First-principles data

We ran r2SCAN meta-GGA on the (100) surface of Pd8Al2Sb (No. 12) (thickness t = 6.6 Å) and found that its WF is 4.57 eV.

We ran DFT (PBEsol) on neutral V(Ni) in Mo7Ni (No. 229) (Mo-rich case, periodic cell with 32 atoms) and found that its defect formation enthalpy ΔH_f is 3.09 eV.

When a (100) slab of LaPdGaAl2 (~9 Å thick ({100} of the parent tetragonal lattice), outermost Al replaced by In) is calculated with r2SCAN meta-GGA, the calculated band gap is 0.00 eV.

We ran HSE06 hybrid DFT on a (110) slab of SrMgLaIn (~14 Å thick, outermost In replaced by Pb) and found that its calculated band gap is 0.00 eV.

When a (001) slab of Nb2Cu (~9 Å thick, outermost Nb replaced by Zr) is calculated with HISS, the WF is 4.16 eV.

When ordered Ge0.2Si0.8O2 (No. 22) is calculated with DD-RSH-CAM, the calculated largest energy gap near the Fermi level is 11.41 eV and the calculated HOMO-LUMO gap is 11.41 eV.

When neutral V(Zn) (4-fold site) in Ca2Zn6Si3 (No. 157) (relative to the pure elements, supercell of 33 atoms) is calculated with MS-PBEl (remark: doubtful: it includes the strain energy of another functional's geometry), the defect formation enthalpy ΔH_f is 1.15 eV.

When Ta8Pt (No. 139) is calculated with r2SCAN meta-GGA, the formation energy is -0.21 eV per atom.

When the (010) surface of copper sesquioxide (No. 43) (thickness t = 14.9 Å) is calculated with r2SCAN+D3(BJ), the surface energy σ is 1.63 J/m2.

We ran TM on ordered Ga0.8Al0.2As0.2Sb0.8 (No. 8) and found that its hole effective mass m_h* harmonically averaged over directions is 0.081 m_e.

We ran HSE06 hybrid DFT on strontium yttrium tantalate (No. 14) and found that its V/N is 14.0 Å3/atom. As measured, it has a volume of 14.04 Å³/atom (293 K, diffraction).

We ran HSE06 hybrid DFT on P(Sn) in SnSb2Te4 (No. 166) (1-in-4 replacement) and found that its calculated largest energy gap near the Fermi level is 0.319 eV and its calculated HOMO-LUMO gap is 0.000 eV.

We ran r2SCAN meta-GGA on the (100) surface of Cu2Ru3O8 (No. 12) (thickness t = 9.4 Å) and found that its WF is 5.41 eV.

When NbW2AlN4 (No. 156) is calculated with PET-OMat-S (machine-learned potential) (remark: doubtful: the cell is unstable against strain in DFT), the Hill shear modulus is 34.36 GPa, the VRH-averaged elastic modulus E is 98.32 GPa, the c11 is 285.2 GPa, the c12 is 187.4 GPa, the c13 is 185.2 GPa and the c33 is 512.5 GPa.

We ran r2SCAN meta-GGA on the (110) surface of PbBiO2Cl (Cmcm) (5.1 Å film) and found that its ionization potential is 5.62 eV.

We ran SCAN+rVV10 on a (100) slab of SrPdAuAs2 (about 9 Å thick, orientation given in the ordered crystal's axes, with cadmium in place of the outermost gold) and found that its WF is 3.89 eV.